r²SCAN gives CdIrF6 (No. 148) a lowest optical phonon at the zone centre (negative if imaginary) of 115.0 cm⁻¹.
GLLB-SC predicts that GaAlAsSb (No. 25) has a calculated band gap of 0.46 eV.
PET-MAD-S 1.6 (machine-learned potential) gives In2AlN3 (No. 156) a mean lattice thermal conductivity at 300 K of 54.58 W/(m K), a lattice thermal conductivity across the c axis at 300 K of 59.69 W/(m K), a lattice thermal conductivity along the c axis at 300 K of 44.36 W/(m K) and a mean lattice thermal conductivity at 300 K with a single isotope of each element of 54.97 W/(m K).
LDA predicts that SbNTe (No. 14) (remark: doubtful: it includes the strain energy of another functional's geometry) has a formation energy of 0.10 eV/atom.
WC predicts that ordered Rb1.5K0.5S (No. 115) has a volume of 36.9 Å³/atom.
vdW-DF3-opt1 gives YTaSb (P4/nmm) a density of states within about 0.2 eV of the Fermi level of 0.510 states/eV per atom.
HISS gives CaZnGe (No. 194) a volume of 21.9 Å³/atom.
HSE06 predicts that YZrSnC (P-6m2) has a formation energy of -0.79 eV/atom.
PBEsol predicts that In (Cmcm) has an electron-phonon coupling constant λ of 1.269 and an electrons' mean free path at 300 K of 6.482 nm. In experiments on In (I4/mmm), the electron–phonon coupling constant is 0.805 (tunnelling).
PBEsol gives full-Heusler LuPd2Sn (+0.75% shear strain between [001] and [110]) a lowest optical phonon at the zone centre (negative if imaginary) of 76.10 cm⁻¹, an electron-phonon coupling constant λ of 0.768 and an electrons' mean free path at 300 K of 4.022 nm. As measured, unstrained LuPd2Sn (Fm-3m) has an electron–phonon coupling constant of 0.58 (polycrystal, by McMillan's formula, inverted McMillan formula from Tc and the Debye temperature).
r²SCAN gives Sc2VPO8 (I-4m2) a mean lattice thermal conductivity at 300 K of 7.048 W/(m K), a lattice thermal conductivity across the c axis at 300 K of 6.625 W/(m K), a lattice thermal conductivity along the c axis at 300 K of 7.893 W/(m K) and a mean lattice thermal conductivity at 300 K with a single isotope of each element of 7.055 W/(m K).
SCAN gives In5AlN3As3 (No. 156) a density of states within about 0.4 eV of the Fermi level of 0.092 states/eV per atom.
r²SCAN predicts that Ag3LiS2 (No. 166) (remark: doubtful: it relaxed to a cell whose proportions differ from the given one's by over 8%) has a calculated smallest direct gap of 2.761 eV.
r²SCAN predicts that Ca2Zr2PbGeO10 (No. 1) has a highest zone-centre vibration of the computed cell of 808.7 cm⁻¹.
PBEsol gives trigonal BaSi2 (+5.4% shear strain between [0001] and [1-100]) a resistivity at 300 K of 28.2 μΩ cm.
PET-OMat-S (machine-learned potential) gives Mg4Zn3O7 (No. 139) a shear modulus (Hill average) of 86.58 GPa, a Young's modulus (Hill average) of 219.3 GPa, an elastic constant C11 of 291.8 GPa, an elastic constant C12 of 64.32 GPa, an elastic constant C13 of 115.9 GPa and an elastic constant C33 of 234.1 GPa.
PBEsol predicts that rock-salt GaN (No. 225) (+4.5% biaxial strain in the (110) plane) (remark: without LO-TO splitting) has a highest zone-center phonon of 203 cm-1. Experimentally, unstrained GaN (F-43m) has a highest zone-centre phonon of 552 cm⁻¹.
AM05 gives ordered Sr0.5Ca0.5S3 (No. 81) a formation energy of -1.08 eV/atom.
LDA gives SrMg3Ge2 (No. 224) (remark: doubtful: it includes the strain energy of another functional's geometry) a formation energy of -0.22 eV/atom.
PET-MAD-S 1.6 (machine-learned potential) gives Y3Au2Zn (P4/mmm) a formation energy of -0.75 eV/atom.
r²SCAN predicts that Pb3Sn2Se5 (No. 71) (remark: without LO-TO splitting) has a highest zone-center phonon of 148 cm-1.
PBEsol gives LaTeF (No. 187) an electron effective mass of 0.20 m_e.
PBEsol predicts that FeCuAl (P4/nmm) has a density of states within about 0.2 eV of the Fermi level of 0.478 states/eV per atom, a spin polarisation near the Fermi level of -6.66 % and a largest spin moment on one atom of 1.935 μB.
MACE-MPA-0 (machine-learned potential) predicts that Ti3MoSi2 (Fmm2) (+1% uniaxial strain along [010]) has a lowest optical phonon at the zone centre (negative if imaginary) of 104.3 cm⁻¹.